Calculated properties

Q: What does PBE+U give for Ag2VF5 [C2/c, no. 15]?
A: The maximum atom-resolved spin moment is 1.900 Bohr magnetons.

Task: estimate the DFT (r2SCAN) result for an atomically thin sheet of WVS2Te2 (+3% biaxial strain in its plane).
Answer: maximum atom-resolved spin moment 0.863 Bohr magnetons

Task: estimate the PBE+U result for Ba3ZnV2O9 [P-3m1, no. 164].
Answer: maximum atom-resolved spin moment 0.000 Bohr magnetons

Task: estimate the r²SCANh result for CuMnO2 [P-1] (at 3 GPa).
Answer: maximum atom-resolved spin moment 3.743 Bohr magnetons
Experimentally, CuMnO2 (triclinic, magnetically ordered, P-1) at ambient pressure has an ordered moment of 3.05 μB (powder, for Mn, earlier neutron diffraction).